1. MnAs in P6$_{3}$/mmc: r2SCAN largest atomic moment 3.96 μB, magnetisation 1.29 T, size of the spin polarisation at Fermi level 49 %, lead of parallel spins over the best other order 43 meV per magnetic atom [experimental value: MnAs (NiAs type, P63/mmc): ordered moment = 2.7 μB (powder, for Mn, 293 K, magnetic form factor extrapolated to zero scattering vector, neutron diffraction); MnAs (hexagonal, P63/mmc): saturation magnetisation = 0.842 T]
2. Co$_{2}$KSe$_{2}$ in I4/mmm: r2SCAN volume 20.8 Å³/atom
3. NiMnAs in P4$_{2}$/mmc: r2SCAN volume 14.9 Å³/atom
4. FeMnO$_{2}$ in Cc: r2SCAN formation energy -1.59 eV/atom
5. Fe$_{2}$RbF$_{7}$ in I4/mmm: r2SCAN+U largest atomic moment 3.86 μB, magnetisation 0.00 T, lead of parallel spins over the best other order -81.9 meV per magnetic atom
6. ReO3-type FeF$_{3}$ in Pm$\bar{3}$m: r2SCAN+U largest atomic moment 4.08 μB, magnetisation 0.00 T, lead of parallel spins over the best other order -175 meV per magnetic atom [experimental value: FeF3 (R-3c): saturation magnetisation = 0.00402 T (300 K, weak ferromagnetic moment); FeF3 (pyrochlore, Fd-3m): ordered moment = 3.32 μB (for Fe, neutron diffraction)]
7. GaMn$_{2}$NaO$_{4}$ in I$\bar{4}$2m: r2SCAN density 4.27 g/cm³, energy above competing phases 36 meV/atom, cohesive energy 4.67 eV/atom
8. Mn$_{2}$YLaSi$_{2}$ in P4mm: r2SCAN volume 20.8 Å³/atom
9. Fe$_{2}$CsAsS in I4mm: r2SCAN strain at the best match to Fe(001) that keeps its symmetry 2.2 %, smallest cell that fits Fe(001) within 2% 140 Å², strain at the best simple match to Fe(001) 2.2 %
10. Co$_{9}$Fe$_{9}$Mn$_{2}$ in P4/mmm: r2SCAN strain at the best simple match to MgAl2O4(001) that keeps its symmetry 0.7 %
11. Al$_{3}$Co$_{2}$Mn$_{5}$ in P4/mmm: r2SCAN calculated band gap 0.00 eV
12. NiCoHf in I4mm: r2SCAN formation energy -0.23 eV/atom
13. BaLaO$_{4}$B in P$\bar{4}$2$_{1}$m: r2SCAN volume 15.7 Å³/atom
14. CsCl-type RhHf: PBEsol shear modulus 22 GPa, Young's modulus 64 GPa
15. Fe$_{2}$BaAs$_{2}$ in I4/mmm: r2SCAN volume 21.5 Å³/atom [experimental value: volume = 20.43 Å³/atom (293 K, diffraction)]
16. hexagonal GaNiMn: r2SCAN density 7.82 g/cm³, energy above competing phases -29 meV/atom, cohesive energy 3.94 eV/atom, states at Fermi level 0.39 per eV per atom
17. Mn$_{2}$SrAs$_{2}$ in P$\bar{3}$m1: r2SCAN density 4.97 g/cm³, cohesive energy 3.73 eV/atom
18. CoSrO$_{2}$ in P4/nmm: r2SCAN magnetic moment 0.00 μB/atom
19. ZnNiMn in I4mm: r2SCAN magnetic moment 1.44 μB/atom
20. CoSr$_{2}$O$_{3}$ in P4$_{2}$/mcm: r2SCAN strain at the best match to Ni(001) that keeps its symmetry 5.8 %, smallest cell that fits Ni(001) within 2% 54 Å², strain at the best simple match to Ni(001) that keeps its symmetry 5.8 %, strain at the best simple match to Ni(001) 5.8 %
21. scheelite SrWO4 in I41/a: r2SCAN volume 14.7 Å³/atom
22. AlNiMn in P4mm: r2SCAN formation energy -0.43 eV/atom
23. Co$_{2}$O$_{5}$P in I4$_{1}$/amd: r2SCAN formation energy -1.75 eV/atom
24. AlMn$_{2}$NaO$_{4}$ in I$\bar{4}$2m: r2SCAN strain at the best match to Ni(001) that keeps its symmetry 1.1 %, smallest cell that fits Ni(001) within 2% 24 Å², strain at the best simple match to Ni(001) that keeps its symmetry 1.1 %, strain at the best simple match to Ni(001) 1.1 %
25. Y2Mn2GaSi in P4mm, double counting: fixed, kelvin: 600: PBEsol+DMFT at 600 K with a fixed double counting, paramagnetic paramagnet's gap by DMFT 0.0 eV, paramagnet's largest lasting local moment along one axis by DMFT 3.3 μB, largest instantaneous local moment along one axis by DMFT 3.50 μB
26. BDyNi4 in P6/mmm, hexagonal: r2SCAN formation energy -0.49 eV/atom
27. VCrO$_{3}$ in Cmcm: r2SCAN+U formation energy -2.23 eV/atom
28. tetragonal perovskite HfSrO$_{3}$: r2SCAN electronic permittivity by r2SCAN 4.09
29. TiCo$_{2}$Si in Fm$\bar{3}$m: r2SCAN strain at the best simple match to GaAs(111) that keeps its symmetry 0.8 %
30. ordered Sr$_{0.5}$Ca$_{0.5}$F$_{2}$ in I4$_{1}$/amd: r2SCAN magnetic moment 0.00 μB/atom
31. tetragonal FeBiO$_{3}$: r2SCAN+U volume 13.3 Å³/atom [experimental value: FeBiO3 (R3c): volume = 12.40 Å³/atom (10 K, diffraction)]
32. Co$_{7}$Mn$_{4}$Si$_{4}$ in P$\bar{4}$3m: r2SCAN largest atomic moment 3.11 μB, magnetisation 1.26 T, size of the spin polarisation at Fermi level 26 %